{"compound": "anti-K2NiF4-type Ca4Sb2O", "method": "PBE+D4", "volume per atom [Å^3/atom]": 25, "experiment": "volume = 25.53 Å³/atom (diffraction)"}